Task: estimate the SevenNet-l3i5+D3(BJ) (machine-learned potential) result for LuScNi2Sb2 (space group No. 160).
Answer: volume 19 Å³/atom

Task: estimate the PET-OMAD-S (machine-learned potential) result for ordered PdGe0.5Si0.5 (space group No. 11).
Answer: volume 15 Å³/atom

Task: estimate the PBEsol result for orthorhombic cadmium metastannate.
Answer: volume 12 Å³/atom

Task: estimate the LDA result for SiPBr (space group C2) (remark: doubtful: it relaxed to a cell whose proportions differ from the given one's by over 8%).
Answer: volume 24 Å³/atom

Task: estimate the PBEsol result for Ga4C3 (space group No. 166).
Answer: volume 12 Å³/atom

Q: What does r2SCAN give for Hf3AlN (space group No. 63)?
A: The volume is 17 Å³/atom.

Task: estimate the PBEsol result for Lu3ScOs8 (space group P3m1).
Answer: volume 17 Å³/atom

Q: What does PBE+D3(BJ) give for TaSeTe (space group No. 160)?
A: The volume is 23 Å³/atom.

Q: What does PBE give for Sr4HfZrSn2O12 (space group No. 87)?
A: The volume is 14 Å³/atom.

Q: What does MACE-MPA-0 (machine-learned potential) give for Mo4GaSe8 (space group F-43m)?
A: The volume is 21 Å³/atom.
In experiments on Mo4GaSe8 (F-43m), the volume is 20.20 Å³/atom (65 K, diffraction).

Q: What does rigid-ion Morse (force field) give for Sr2ZrSnO6 (space group No. 12)?
A: The volume is 14 Å³/atom.

Task: estimate the PBEsol result for LaTh2Ir3Cd3 (space group No. 38).
Answer: volume 22 Å³/atom